D019 titanium trialuminide by DFT (r2SCAN) -> Ti-site V_zz -0.07 ×10²¹ V/m², η of the EFG at Ti 0.00, magnitude of C_Q(Ti) 0.421 MHz, highest Ti NQR frequency 0.090 MHz, Al-site V_zz -1.07 ×10²¹ V/m², η of the EFG at Al 0.31; vs measured: TiAl3 (I4/mmm): quadrupole coupling = 14.39 MHz (for Ti, for ⁴⁹Ti, at room temperature, by nuclear magnetic resonance)
SrY12Co6 (Im-3) by DFT (r2SCAN) -> Y-site V_zz -5.63 ×10²¹ V/m², η of the EFG at Y 0.22, Sr-site V_zz 0.00 ×10²¹ V/m², Co-site V_zz -3.46 ×10²¹ V/m², η of the EFG at Co 0.83, magnitude of C_Q(Co) 35.1 MHz
GaCuCaSr (No. 38) by DFT (r2SCAN) -> Sr-site V_zz -2.68 ×10²¹ V/m², η of the EFG at Sr 0.28, magnitude of C_Q(Sr) 19.7 MHz, highest Sr NQR frequency 3.27 MHz, Ca-site V_zz 1.60 ×10²¹ V/m², η of the EFG at Ca 0.83
Al₂TaTi₅ (No. 55) by DFT (r2SCAN) -> Ta-site V_zz -8.71 ×10²¹ V/m², η of the EFG at Ta 0.37, magnitude of C_Q(Ta) 668 MHz, highest Ta NQR frequency 141 MHz, Al-site V_zz 0.10 ×10²¹ V/m², η of the EFG at Al 0.82
Cr4AlSiC2 (P-6m2) by DFT (r2SCAN) -> Al-site V_zz -3.38 ×10²¹ V/m², η of the EFG at Al 0.00, magnitude of C_Q(Al) 12.0 MHz, highest Al NQR frequency 3.59 MHz, Si-site V_zz -6.97 ×10²¹ V/m², η of the EFG at Si 0.16
TiZr₂NaF₁₁ (No. 12) by r²SCAN+U -> Na-site V_zz 1.69 ×10²¹ V/m², η of the EFG at Na 0.30, magnitude of C_Q(Na) 4.26 MHz, highest Na NQR frequency 2.16 MHz, Zr-site V_zz 7.22 ×10²¹ V/m², η of the EFG at Zr 0.55
ordered Ba₀.₂₅Sr₀.₇₅Mg (No. 123) by DFT (r2SCAN) -> Ba-site V_zz -3.42 ×10²¹ V/m², η of the EFG at Ba 0.00, magnitude of C_Q(Ba) 19.5 MHz, highest Ba NQR frequency 9.77 MHz
cubic perovskite barium cerium oxide by DFT (r2SCAN) -> Ba-site V_zz 0.00 ×10²¹ V/m², Ce-site V_zz 0.00 ×10²¹ V/m², O-site V_zz -2.17 ×10²¹ V/m², η of the EFG at O 0.00, magnitude of C_Q(O) 1.34 MHz, highest O NQR frequency 0.403 MHz
Sc6NbTe2 (P-62m) by DFT (r2SCAN) -> Nb-site V_zz 8.41 ×10²¹ V/m², η of the EFG at Nb 0.00, magnitude of C_Q(Nb) 65.0 MHz, highest Nb NQR frequency 10.8 MHz, Te-site V_zz -1.72 ×10²¹ V/m², η of the EFG at Te 0.00
PbKF₃ (No. 198) by DFT (r2SCAN) -> K-site V_zz -0.129 ×10²¹ V/m², η of the EFG at K 0.00, magnitude of C_Q(K) 0.189 MHz, highest K NQR frequency 0.094 MHz, Pb-site V_zz -13.6 ×10²¹ V/m², η of the EFG at Pb 0.00
Cu4MnS4 (I-42m) by DFT (r2SCAN) -> Mn-site V_zz 0.65 ×10²¹ V/m², η of the EFG at Mn 0.00, magnitude of C_Q(Mn) 5.21 MHz, highest Mn NQR frequency 1.56 MHz, S-site V_zz 2.25 ×10²¹ V/m², η of the EFG at S 0.35
TlTi₂C (No. 194) by DFT (r2SCAN) -> C-site V_zz 0.19 ×10²¹ V/m², η of the EFG at C 0.00